DFT results

m-ZrO2(010) slab, 10.4 Å film by r2SCAN+rVV10 (remark: doubtful: it includes the strain energy of another functional's geometry) → surface energy 2.8 J/m2; vs observed: ZrO2 (monoclinic, P21/c): mean surface energy = 2.9 J/m² (surface enthalpy, hydrated surface, averaged over facets, calorimetry on nanoparticles)
diamond cubic Si (space group Fd-3m), (311) surface, 9.8 Å film, hydrogen-capped by WC → theoretical band gap 1.3 eV; vs observed: bulk Si (crystalline, Fd-3m): band gap = 1.1 eV
orthorhombic AlOF (space group Pmmn, #59), 2D slab, 2 layers by r2SCAN+D4 → ionization energy 8.4 eV
CoAg2Cu (space group P4mm) by DFT (LDA) (remark: doubtful: it includes the strain energy of another functional's geometry) → energy of formation 0.2 eV/atom
trigonal MgGeN2(11-20) slab (space group P3m1, #156), 9.6 Å film by PET-OMat-S (machine-learned potential) → surface energy 1.1 J/m2
trigonal CdHgZnTe3(11-20) slab (space group P3m1, #156), 6.7 Å film by DFT-PBEsol → mean distance to the nearest neighbour 2.678 Å, distance between the film's outermost nuclei 5.029 Å, shortest distance between two atoms 2.573 Å
Mo2SeTe3 (space group Pm) by DFT-PBEsol (remark: doubtful: it includes the strain energy of another functional's geometry) → energy of formation -0.3 eV/atom
rhombohedral GaAl3O6 (space group R3, #146), Va_Al (q = 0) (site 2 of 3), 40-atom cell by DFT-PBEsol → net spin moment of the cell 2.999 μB, largest spin moment on one atom 0.336 μB
Bi2Sb4Se6Te3, S_Se (next to 3 Sb) in a sheet, 1 in 12 by DFT (LDA) (remark: doubtful: it includes the strain energy of another functional's geometry) → substitution energy 0.0 eV
chlorargyrite (AgCl), (001) face, 11.1 Å film by PBE0@PBE → theoretical smallest direct gap 4.559 eV; vs observed: bulk AgCl (Fm-3m): smallest direct gap = 5.15 eV (single crystal, direct transition at zone centre)
trigonal Li2FCl(11-20) slab (space group P3m1, #156), 7.1 Å film by DFT-r2SCAN → theoretical band gap 6.4 eV
GeSi5N8 (space group Pm), neutral N vacancy (site 7 of 8), 28-atom cell, from the pure elements by DFT-PBE (remark: doubtful) → defect formation energy 3.1 eV
orthorhombic Mg3Cu2Ag3 (space group C222, #21) by DFT-PBEsol → theoretical band gap 0.0 eV
orthorhombic RuCo3Ni2 (space group Pmmm, #47) by DFT (LDA) → density of states within about 0.2 eV of the Fermi level 1.393 states/eV per atom, spin polarisation near the Fermi level -24.16 %, largest spin moment on one atom 1.591 μB
tetragonal MgTi2O4 (space group I41/amd, #141), Va_Mg (q = 0), 28-atom cell by PW91 → density of states within about 0.4 eV of the Fermi level 0.517 states/eV per atom
brucite-type H2ZnO2, 2D slab, 2 layers by r2SCAN+D3(BJ) → cleavage energy 0.7 J/m2
wurtzite BP (space group P63mc), (10-10) surface, 8.3 Å film by DFT-PBE (remark: doubtful: it includes the strain energy of another functional's geometry) → surface energy 1.5 J/m2
orthorhombic WMoSe2Te2 (space group Pmn21, #31), 2D slab, 2 layers by PBE+D3(BJ) (remark: doubtful) → work function 4.4 eV
cubic Ag3Pt(111) slab (space group Pm-3m, #221), 4.6 Å film by EAM (force field) → surface energy 1.2 J/m2
rock-salt SnTe (space group Fm-3m), neutral Cu interstitial, 32-atom cell, Sn-rich by DFT-PBE → defect formation energy 1.1 eV
rhombohedral Pb2SSe (space group R-3m, #166), Va_Pb (q = 0), 28-atom cell, from the pure elements by DFT-r2SCAN (remark: doubtful) → defect formation energy 2.2 eV
hcp Ru (space group P63/mmc, #194), Va_Ru (q = 0), 36-atom cell, from the pure elements by DFT-PBEsol → defect formation energy 3.1 eV
monoclinic FeNi2 (space group P2/m, #10) by optB88-vdW → net moment 1.3 μB/atom; vs observed: FeNi2 (alloy, Fm-3m): saturation moment per atom = 1.444 μB (2 K, SQUID)
In2Ga3Sc3N8 (space group Pm) by DFT-r2SCAN → lattice constant a 5.984 Å, lattice constant b 3.408 Å, lattice constant c 10.62 Å, density 5.255 g/cm³, mean distance to the nearest neighbour 2.016 Å, β of the conventional cell 90.35 °
tetragonal NbPO5 (space group P4/nmm, #129), Va_P (q = 0), 28-atom cell, from the pure elements by SevenNet-0 (machine-learned potential) → defect formation energy 15.3 eV
rhombohedral K4HgAsP (space group R3m, #160) by AM05 → longitudinal speed of sound in a polycrystal 3.149 km/s, transverse speed of sound in a polycrystal 1.742 km/s, elastic Debye temperature 174.0 K
monoclinic Al5InP3As3(010) slab (space group Cm, #8), 17.9 Å film by HSE06@PBE → theoretical band gap 1.6 eV
alpha-quartz GeO2 (space group P3221, #154) by rev-vdW-DF2 → volume 14 Å³/atom; vs observed: volume = 13.53 Å³/atom (diffraction)
LaPd2Sb2 (space group P4/nmm) by DFT-PBE → theoretical band gap 0.0 eV; vs observed: band gap = 0 eV (CaBe2Ge2 type, a metal, no gap)
monoclinic Lu2Si2O7 (space group C2/m, #12) by DFT-PBEsol → highest zone-centre vibration of the computed cell 1088 cm⁻¹
hcp Rh(0001) slab, 6.5 Å film by DFT (LDA) → work function 5.5 eV; vs observed: Rh (Fm-3m): work function = 4.6 eV (photoelectric)
triclinic InAlAs2 (space group P1, #1), Si_In (site 2 of 3), 1 in 6 by DFT-r2SCAN → lattice constant a 4.160 Å, lattice constant b 6.764 Å, lattice constant c 10.88 Å, mean distance from the doped site to its 4 nearest neighbours 2.404 Å, change in volume per atom -1.754 %